Simulation summary

Q: What does DFT-PBE give for AlVTe2O8 (P2_1/c, #14)?
A: The mean atomic volume is 14.0 Å³ per atom.
Experimentally, AlVTe2O8 (P21/c) has a volume of 13.05 Å³/atom (298 K, diffraction).

Q: What does revPBE give for YbTe (ytterbium telluride) (Fm-3m, #225)?
A: The bulk modulus K is 34 GPa.
In the lab, YbTe (Fm-3m) shows a bulk modulus of 46 GPa.

Q: What does HSE06+D3 give for post-perovskite CaPtO3?
A: The calculated smallest direct band-gap energy Eg,dir is 3.35 eV.

Q: What does DFT (LDA) give for pyrite-type ruthenium diselenide?
A: The calculated energy band gap is 0.13 eV.
In the lab, it shows an optical gap of 1.0 eV (298 K).

Q: What does vdW-DF-cx give for zircon-type erbium orthovanadate?
A: The bulk modulus K is 145 GPa.
When it is measured, the bulk modulus is 134 GPa (single crystal, single-crystal XRD in helium).

Q: What does revPBE give for gupeiite (triiron silicide)?
A: The mean atomic volume is 11.2 Å³ per atom.
Experiment gives Fe3Si (Fm-3m) a volume of 11.24 Å³/atom (diffraction).

Task: estimate the optB86b-vdW result for CaMgSi (Pnma).
Answer: enthalpy of formation -0.49 eV atom⁻¹

Q: What does DFT-PBE give for rock-salt PbSe (Fm-3m)?
A: The enthalpy of formation is -0.56 eV atom⁻¹.
In the lab, it shows a formation enthalpy of -100 kJ/mol, or -0.5182 eV/atom (cubic, 298 K).

Task: estimate the DFT-PBEsol result for Ba3Bi2TeO9 (P-3c1, #165).
Answer: length of lattice vector a 6.191 Å and lattice parameter c 14.703 Å
In the lab, it shows a = 6.183, c = 14.864 Å (diffraction).

Q: What does optB88-vdW give for sphalerite (zinc sulfide)?
A: The sound velocity, longitudinal is 5.34 km/s, the transverse sound velocity vt is 2.84 km/s and the Debye temperature (ΘD) is 343 K.
When it is measured, the longitudinal speed of sound is 5.4 km/s (from the elastic moduli and density), the transverse speed of sound is 2.776 km/s (295 K, Voigt-Reuss-Hill average of measured elastic constants) and the Debye temperature is 329 K (zinc blende, from elastic constants).

Q: What does vdW-DF2 give for CeRh3 (Pm-3m, #221)?
A: The length of lattice vector a is 4.204 Å.
When it is measured, a = 4.023 Å (diffraction).

Q: What does BEEF-vdW give for B2 ScCu?
A: The enthalpy of formation is -0.29 eV atom⁻¹.

Q: What does DFT-HSE06 give for CdCl2-type NiCl2 (R-3m)?
A: The calculated energy band gap is 4.26 eV.
In experiments on it, the band gap is 4.7 eV.

Task: estimate the r2SCANh result for alpha-cesium chloride.
Answer: calculated smallest direct band-gap energy Eg,dir 6.63 eV
In experiments on CsCl (Pm-3m), the band gap is 8.3 eV.

Task: estimate the DFT-PBEsol result for C15 PrPt2.
Answer: length of lattice vector a 7.728 Å
In the lab, it shows a = 7.709 Å (diffraction).

Task: estimate the optB86b-vdW result for CaB4O7 (P21/c).
Answer: enthalpy of formation -2.75 eV atom⁻¹
Measurements on it find a formation enthalpy of -798.8 kcal/mol (single crystal, 298 K).

Task: estimate the AM05 result for BaSnS2 (P21/c).
Answer: length of lattice vector a 6.077 Å, unit-cell edge length b 12.242 Å, lattice parameter c 6.250 Å and angle between the a and c axes 95.93 deg
In the lab, BaSnS2 (P21/c) shows a = 6.092, b = 12.162, c = 6.246 Å (monoclinic, P21/c setting, powder XRD, on the paper's own axes).

Task: estimate the vdW-DF2 result for ferroelectric strontium bismuth niobate.
Answer: enthalpy of formation -2.60 eV atom⁻¹

Q: What does r2SCAN+D3 give for paraelectric antimony sulfoiodide (Pnma, #62)?
A: The G_iso is 11.6 GPa, the effective isotropic Young modulus Y is 29.1 GPa, the polycrystalline Poisson's ratio ν is 0.259, the c11 is 29.8 GPa, the c12 is 9.3 GPa and the c13 is 8.6 GPa.

Task: estimate the DFT-r2SCAN result for cubic pyrochlore Cd2Re2O7.
Answer: length of lattice vector a 10.232 Å
As measured, Cd2Re2O7 (Fd-3m) has a = 10.219 Å (cubic pyrochlore, X-ray diffraction).

Q: What does DFT-PBE give for BaFe2Se3 (Pnma, #62)?
A: The μ_spin(Fe) is 2.85 Bohr magnetons.
In the lab, it shows an ordered moment of 2.8 μB (orthorhombic Pnma, powder, for Fe, neutron scattering).

Q: What does MS2 give for USi2 (I41/amd)?
A: The mean atomic volume is 17.1 Å³ per atom.
Measurements on it find a volume of 18.14 Å³/atom (diffraction).

Q: What does DFT-r2SCAN give for Ca(OH)2 (calcium hydroxide) (P-3m1, #164)?
A: The G_iso is 22.5 GPa, the effective isotropic Young modulus Y is 56.4 GPa, the polycrystalline Poisson's ratio ν is 0.254, the c11 is 108 GPa, the c12 is 34.2 GPa and the c33 is 46.8 GPa.
When Ca(OH)2 (P-3m1) is measured, the shear modulus is 21.2 GPa (single crystal, Brillouin scattering), the Young's modulus is 51.4 GPa (single crystal, Brillouin scattering), the Poisson's ratio is 0.23 (single crystal, Brillouin scattering), the C11 is 102 GPa (single crystal, Brillouin scattering), the C12 is 30.2 GPa (single crystal, Brillouin scattering) and the C33 is 33.6 GPa (single crystal, Brillouin scattering).

Task: estimate the revTPSS result for CdI2-type magnesium iodide (remark: it relaxed far from the starting structure).
Answer: mean atomic volume 43.8 Å³ per atom
In the lab, MgI2 (P-3m1) shows a volume of 34.18 Å³/atom (150 K, diffraction).